O6 Sr2 V1 Zr1 (#123), (001) in-plane biaxial strain of +4.5%, no out-of-plane cell relaxation by DFT (PBE) → D(E_F) 0.293 states/eV per atom, spin polarisation in the vicinity of the Fermi level 100 %, maximum local spin moment 0.825 Bohr magnetons, strain energy 56.72 meV/atom, average in-plane stress (tensile positive) 13.75 GPa
Cu2 S4 Ta1 Tl1 (#40), under biaxial strain of +1.2% in the (001) plane by DFT (PBEsol) → computed minimum vertical band gap 1.734 eV
B2 TiPt (#221), at p = 9 GPa by CHGNet 0.3.0 (machine-learned potential) → V/N 15.2 Å³ per atom [lab value: TiPt (Pm-3m) at ambient pressure: volume = 16.26 Å³/atom (diffraction)]
Pt1 S1 Se1 (#156), ordering with P3m1 symmetry, 38% of pairs unlike by rev-vdW-DF2 (remark: doubtful: it includes the strain energy of another functional's geometry) → energy measured from that of the P3̄m1 ordering with an unlike-pair fraction of 25% -3.394 meV/atom
ordered Cd₀.₅Zn₀.₅Te (#115) by AM05 → softest optical mode frequency at q = 0 (negative if unstable) 49.07 cm^-1
ordered Cd₀.₅Hg₀.₅Te (#156), under biaxial strain of +1% in the (0001) plane by TPSS → strain energy 1.445 meV/atom, average in-plane stress (tensile positive) 0.634 GPa
Hf1 Mg1 S3 (#99) by RPBE (remark: doubtful: it includes the strain energy of another functional's geometry) → formation enthalpy -1.15 eV/atom
N1 Ta1 (#194), fixed ZrN cell by DFT (PBE) (remark: doubtful) → mean Fermi velocity ⟨v_F⟩ 4.951 10⁵ m/s